Simulation summary

## ZrTiPd2Sn2 in P-4m2
MACE-MPA-0 (machine-learned potential) results
volume: 20.8 Å³/atom

## cerussite (lead carbonate)
DFT-PBE results
volume: 14.1 Å³/atom
lab value: volume = 13.50 Å³/atom (diffraction)

## LiSi₂N₃ in Cmc2₁
DFT-PBEsol results
volume: 9.7 Å³/atom

## AlTaO₄ (aluminum tantalate) in I4₁md
PET-OMAD-S (machine-learned potential) results
volume: 10.3 Å³/atom
lab value: AlTaO4 (C2/m): volume = 11.73 Å³/atom (diffraction)

## KYS₂ in R3̄m
PET-MAD-S 1.6 (machine-learned potential) results
volume: 25.9 Å³/atom
lab value: volume = 25.54 Å³/atom (293 K, diffraction)

## ScIn₃O₆ in R3
MACE-MPA-0 (machine-learned potential) results
volume: 12.9 Å³/atom

## YCu in Pm-3m
DFT (r2SCAN) results
volume: 20.8 Å³/atom

## GeO₂ (germanium dioxide) in C222₁
r²SCAN+rVV10 results
volume: 15.6 Å³/atom
lab value: GeO2 (P42/mnm): volume = 9.26 Å³/atom (diffraction)

## MgCdSSe in P3m1
DFT (r2SCAN) results
volume: 25.7 Å³/atom

## CoCdSb4 in P21/c
DFT-PBE results
volume: 24.4 Å³/atom

## HfZr₂Sn₃N₈ in C2/m
DFT-PBE results
volume: 13.9 Å³/atom

## Li₃Ag₂ in P4/mmm
PET-OMAD-S (machine-learned potential) results
volume: 15.8 Å³/atom

## elpasolite K₂NaAlH₆
PBEsol+D3(BJ) results
volume: 12.1 Å³/atom

## Hg₄SeTe₃ in Cm
DFT-PBE results
volume: 35.4 Å³/atom

## Li₃Mg₅ in Im3̄m
r²SCAN+D3(BJ) results
volume: 20.3 Å³/atom

## CdZn₃S₃Se in Cm
DFT-PBEsol results
volume: 21.4 Å³/atom

## zinc-blende germanium carbide in F4̄3m
DFT-PBE results
volume: 12.3 Å³/atom

## C14 ZrAl2 in P63/mmc
PET-OMAD-S (machine-learned potential) results
volume: 17.3 Å³/atom

## Al2InGa5As8 in Cm
DFT (LDA) results
volume: 22.9 Å³/atom

## Sb2Te3 in Immm
DFT-PBEsol results
volume: 30.6 Å³/atom
lab value: Sb2Te3 (R-3m): volume = 31.97 Å³/atom (302 K, diffraction)

## LaSO in Cmce
r²SCAN+D3(BJ) results
volume: 19.3 Å³/atom
lab value: volume = 19.43 Å³/atom (diffraction)

## Zn₂SSe in R3m
SevenNet-l3i5 (machine-learned potential) results
volume: 21.9 Å³/atom

## L12 Ag3Au in Pm-3m
DFT-PBEsol results
volume: 16.7 Å³/atom

## gray arsenic in R3̄m
DFT-PBE results
volume: 22.7 Å³/atom
lab value: volume = 21.52 Å³/atom (299 K, diffraction)